We ran r²SCAN on Ni5Ga3 [Cmmm] (-2% uniaxial strain along [001]) and found that its density of states within about 0.2 eV of the Fermi level is 0.422 states/eV per atom, its energy relative to the unstrained cell is 2.029 meV/atom and its uniaxial stress, positive in tension is -3.020 GPa.

When Al4 Cu2 Ni1 Pt1 [Pmmm] (-3% biaxial strain parallel to (001)) is calculated with r2SCAN+rVV10, the density of states within about 0.2 eV of the Fermi level is 0.252 states/eV per atom.

We ran GGA-PBE on Sn1 Ti3 [Cmcm] (+2% uniaxial deformation along [010]) and found that its density of states within about 0.2 eV of the Fermi level is 0.949 states/eV per atom.

When layered perovskite Sr2MoO4 [I4/mmm] (at 12 GPa) is calculated with r²SCAN, the density of states within about 0.2 eV of the Fermi level is 0.296 states/eV per atom.

We ran GGA-PBEsol on hexagonal close-packed Y (+0.75% uniaxial deformation along [11-20]) and found that its density of states within about 0.2 eV of the Fermi level is 1.934 states/eV per atom, its mean Fermi velocity is 2.615 10⁵ m/s, its energy relative to the unstrained cell is 0.262 meV/atom and its uniaxial stress, positive in tension is 0.463 GPa.

When Co [Fm-3m] is calculated with r²SCAN, the density of states within about 0.2 eV of the Fermi level is 0.648 states/eV per atom, the mean Fermi velocity is 5.397 10⁵ m/s, the spin polarisation near the Fermi level is -60.67 %, the shear modulus (Hill average) is 104.3 GPa, the Young's modulus (Hill average) is 267.8 GPa and the elastic constant C11 is 279.6 GPa. Experiment gives it a Young's modulus of 199.7 GPa (β (fcc), 298 K) and a C11 of 225 GPa (298 K). Experiment gives Co (P63/mmc) a shear modulus of 75 GPa.

When Co1 Fe1 Ni2 [C2/m] is calculated with GGA-PBE, the density of states within about 0.2 eV of the Fermi level is 1.025 states/eV per atom, the mean Fermi velocity is 2.999 10⁵ m/s, the spin polarisation near the Fermi level is -69.64 % and the largest spin moment on one atom is 2.749 μB.

When Fe3 Ni1 [Pm-3m] (fixed Fe3Pt cell) is calculated with RPBE, the density of states within about 0.2 eV of the Fermi level is 1.261 states/eV per atom, the spin polarisation near the Fermi level is -75.54 % and the largest spin moment on one atom is 2.768 μB.

When In1 K1 O1 Se1 [Pmm2] (uniaxially strained by +2.4% along [100], zero transverse strain) is calculated with DFT-LDA, the density of states within about 0.2 eV of the Fermi level is 0.171 states/eV per atom, the mean Fermi velocity is 3.211 10⁵ m/s, the energy relative to the unstrained cell is 4.149 meV/atom and the uniaxial stress, positive in tension is 2.202 GPa.

When Co2 Pd1 [P-3m1] is calculated with GGA-PBEsol, the density of states within about 0.2 eV of the Fermi level is 0.851 states/eV per atom, the mean Fermi velocity is 3.796 10⁵ m/s, the spin polarisation near the Fermi level is -60.27 % and the largest spin moment on one atom is 1.761 μB.

We ran rev-vdW-DF2 on AuAlH4 [Cmmm] (on the lattice of AuGaH4) and found that its density of states within about 0.2 eV of the Fermi level is 0.011 states/eV per atom.

We ran r²SCAN on Ga4 Na1 [I4/mmm] (-2.4% biaxial strain parallel to (001)) and found that its density of states within about 0.2 eV of the Fermi level is 0.166 states/eV per atom, its energy relative to the unstrained cell is 9.153 meV/atom and its mean in-plane stress, positive in tension is -3.040 GPa.

When Ag1 Cu1 S2 [P2_1/c] is calculated with PBE+D3(BJ), the density of states within about 0.2 eV of the Fermi level is 0.393 states/eV per atom.

When Al1 Ti1 [P-6m2] is calculated with GGA-PBEsol, the density of states within about 0.2 eV of the Fermi level is 1.252 states/eV per atom and the mean Fermi velocity is 2.954 10⁵ m/s.

We ran r²SCAN on Ir [Im-3m] and found that its density of states within about 0.2 eV of the Fermi level is 1.072 states/eV per atom, its spin polarisation near the Fermi level is -25.46 %, its largest spin moment on one atom is 0.743 μB and its energy relative to the fcc structure is 621.0 meV/atom.

When Cd1 Nb1 [Pmma] (+1% biaxial strain parallel to (001)) is calculated with DFT-LDA, the density of states within about 0.2 eV of the Fermi level is 0.826 states/eV per atom and the mean Fermi velocity is 3.617 10⁵ m/s.